## NaBiS$_2$ (space group No. 166), (0001) plane strained biaxially by -1.5%
GGA-PBE results
strain perpendicular to the (0001) plane: 1.207 %

## Sr$_2$CuO$_3$ (space group No. 71), -1.5% uniaxial strain parallel to [010]
r2SCAN meta-GGA results
mean atomic volume: 14.5 Å^3/atom
experimental value: unstrained Sr2CuO3 (Immm): volume 14.54 Å³/atom (diffraction)